First-principles data

Within LDA, neutral interstitial Cu in Hf3Si3N8 (R3, No. 146) (28-atom cell) is found to have a calculated max. energy gap near EF of 2.465 eV and a calculated highest occupied to lowest unoccupied eigenvalue gap of 0.000 eV.
A (10-10) film of MnNbAs2 (about 9 Å thick, with Bi for the outermost As) was studied in GGA-PBE, where its magnetization M equals 0.91 μB/atom.
Within GGA-PBEsol, the (110) surface of zinc-blende GaN (F-43m) (6.4 Å film) is found to have an avg. NN distance rNN of 1.887 Å, a film thickness (nucleus to nucleus) of 4.846 Å and a min. internuclear distance of 1.846 Å.
Within GGA-PBEsol, NbSiC2 (P63mc) is found to have a DOS within ~0.4 eV of EF of 0.380 states/eV per atom.
NbAs2 (I4/mmm, No. 139) was studied in GGA-PBEsol, where its DOS within ~0.2 eV of EF equals 0.465 states/eV per atom and its mean carrier speed at the Fermi energy equals 8.114 10⁵ m/s.
Within r²SCAN, VWN2 (Imm2) is found to have an average volume per atom of 9.4 Å3/atom.
Within GGA-PBE, ordered CdS0.5Se0.5 (P3m1, No. 156) is found to have a calculated max. energy gap near EF of 0.679 eV and a calculated highest occupied to lowest unoccupied eigenvalue gap of 0.679 eV.
Within GGA-PBEsol, CuPt-ordered In0.5Ga0.5Sb (R3m, No. 160) is found to have an average volume per atom of 31.6 Å3/atom.
Within SevenNet-l3i5+D3(BJ) (machine-learned potential), NaNbO3 (R3c) is found to have a K0 of 109 GPa. Measurements on NaNbO3 (Pbcm) find a bulk modulus of 157.5 GPa (298 K).
A neutral Ge vacancy (site 8 of 8) in Ge2Si (P3m1) (36-atom cell, Si-rich) was studied in GGA-PBE, where its E_form equals 2.13 eV.
A neutral missing S atom in MnS (R-3m, No. 166) (28-atom cell, Mn-rich) was studied in r2SCAN+rVV10 (remark: doubtful: it includes the strain energy of another functional's geometry), where its E_form equals 1.93 eV.
Ga2O3 (R-3, No. 148) was studied in r²SCAN (remark: doubtful: it includes the strain energy of another functional's geometry), where its ΔHf equals -2.03 eV per atom. When Ga2O3 (C2/m) is measured, the formation enthalpy is -1089 kJ/mol, or -2.258 eV/atom (298 K, Kubaschewski thermochemical tables).